Computed values

| Formula | Space group | experiment | Method | Volume [Å³/atom] |
|---|---|---|---|---|
| KEuGeS4 | P21 | volume 25.33 Å³/atom (167 K, diffraction) | DFT-LDA | 23.3 |